Simulation summary

GFN1-xTB (tight binding) run on beta-Sn finished: cell volume per atom = 22.2 Å^3/atom; vs observed: volume 27.06 Å³/atom (298 K, diffraction)
LDA run on trigonal TiSnS4 (P3m1) finished: cell volume per atom = 20.0 Å^3/atom
GGA-PBEsol run on monoclinic Ti5CN4 (C2/m), (001) biaxial strain, ε = -1% finished: cell volume per atom = 9.3 Å^3/atom
r²SCAN run on trigonal ordered Cd0.25Mg0.75S0.75Te0.25 (P3m1), (0001) biaxial strain, ε = +1% finished: cell volume per atom = 26.1 Å^3/atom
r²SCAN run on hexagonal MoC2 (P63/mmc) finished: cell volume per atom = 9.0 Å^3/atom
GGA-PBEsol run on monoclinic Re2N3F3 (C2) finished: cell volume per atom = 12.6 Å^3/atom
rev-vdW-DF2 run on hexagonal ordered W0.5Mo0.5Se2 (P-6m2) finished: cell volume per atom = 20.6 Å^3/atom
GGA-PBEsol run on tetragonal LiMnAs (P4/nmm), +1% uniaxial strain parallel to [110] finished: cell volume per atom = 14.4 Å^3/atom
MACE-MPA-0 (machine-learned potential) run on trigonal ordered Ga1.5Al0.5NP (P3m1) finished: cell volume per atom = 15.6 Å^3/atom
SevenNet-0 (machine-learned potential) run on trigonal NiZnInP (P3m1) finished: cell volume per atom = 17.9 Å^3/atom
LAK run on tetragonal Co2Ni3Si10 (I4/mmm) finished: cell volume per atom = 12.9 Å^3/atom
GGA-PBEsol run on Ti4MgZnS8 (F-43m) finished: cell volume per atom = 18.4 Å^3/atom